compound & symmetry & system & functional & remark & theoretical energy band gap [eV] & measured \\
\hline
SnSb & Pmna & -1% biaxial strain in the (001) plane & PBE & - & 0.0 & unstrained SnSb (phase not stated): band gap = 0 eV (a metal, no gap) \\
KAgO & F$\bar{4}$3m & - & HSE06 & - & 0.9 & - \\
vacancy-ordered double perovskite rubidium hexabromostannate(IV) & - & (001) plane strained biaxially by -2.25% & GLLB-SC & - & 2.5 & - \\
SrTiN$_2$ & P4/nmm & at a pressure of 20 GPa & HSE06 & - & 1.7 & SrTiN2 (P4/nmm) at ambient pressure: band gap = 1.63 eV (polycrystal, optical absorption edge) \\
VNiAu & Imm2 & - & rSCAN & - & 0.0 & - \\
Ga$_5$AlN$_6$ & Cm & at a pressure of 2.5 GPa & HSE06@PBE & - & 3.4 & - \\
arsenic & - & two-dimensional crystal, biaxial in-plane strain ε = +1% & MS2 & doubtful: it relaxed to a cell whose proportions differ from the given one's by over 8% & 1.2 & - \\
TaW$_3$ & Cmmm & - & revTPSS & - & 0.0 & - \\
CaZnSn$_2$ & P4/mmm & - & PBE & - & 0.0 & - \\
ordered Mg$_{0.25}$Cd$_{0.5}$Zn$_{0.25}$Se & Amm2 & -2.4% [100] uniaxial strain & HSE06@PBE & - & 1.9 & - \\
Li$_2$TaSbO$_6$ & R3 & - & revPBE & - & 3.0 & - \\
Cr2Se3 & R-3 & - & LDA & - & 0.0 & - \\
YLuAl2O6 & P-3m1 & -0.8% biaxial strain in the (10-10) plane & PBE & - & 3.5 & - \\
GeSi2O6 & C222 & +1% uniaxial strain along [100], other dimensions held & r2SCAN & - & 5.4 & - \\
AgZn2GaS4 & Pmn21 & on the lattice of AgCd2GaS4 & PBEsol & - & 1.1 & - \\
diarsenic trioxide & Pccn & - & PBE0 & - & 4.8 & As2O3 (phase not stated): band gap = 4.0 eV \\
PI3 & R-3 & -1.5% uniaxial strain along [1-100] & HSE06 & - & 2.7 & - \\
hafnium germanate & Cmmm & - & GW (G0W0 from PBE) & - & 3.3 & - \\
InGa$_2$Al$_3$N$_6$ & P3m1 & (10$\bar{1}$0) plane strained biaxially by -1.6% & PBE0 & - & 3.2 & - \\
LiBiV4O12 & P-1 & at 5 GPa & r2SCAN & - & 1.6 & - \\
Li$_4$AsH & I4$_1$/a & - & HSE06@PBE & - & 1.6 & - \\
Cu2GaAlO4 & P-3m1 & +3% biaxial strain in the (0001) plane & PBE0 & - & 3.3 & unstrained CuAl0.5Ga0.5O2 (alloy, R-3m): band gap = 2.84 eV (optical absorption) \\
SnO & Cmce & - & SCAN & - & 1.6 & SnO (P4/nmm): band gap = 0.7 eV (indirect, optical absorption) \\
sodium biselenate & P2$_1$/c & +1.2% [001] uniaxial strain & LDA & - & 3.6 & - \\
MoSSe & P$\bar{3}$m1 & - & LDA & - & 0.5 & MoSSe (P3m1): optical gap = 1.78 eV (film, 1 layer, 0 K, photoluminescence of the neutral exciton) \\
NiCuAl & Cm & +2.4% [001] uniaxial strain, lateral dimensions fixed & PBEsol & - & 0.0 & - \\
ordered In$_{0.125}$Ga$_{0.875}$P & P3m1 & (0001) plane strained biaxially by +2% & HSE06@PBE & - & 1.5 & - \\
HfSi5C5Sn & P3m1 & - & rSCAN & - & 0.0 & - \\
chalcopyrite AGS & I$\bar{4}$2d & at a pressure of 1 GPa & BLYP & - & 0.8 & AgGaS2 (I-42d) at ambient pressure: band gap = 2.73 eV \\
Li2NbSbO6 & R-3 & on the lattice of Li2NbBiO6 & WC & - & 2.2 & - \\
La$_2$YTiO$_6$ & P3m1 & - & PBE & - & 0.0 & - \\
Nb3WO8 & Immm & -1.5% uniaxial strain along [010] & PBE & - & 0.0 & - \\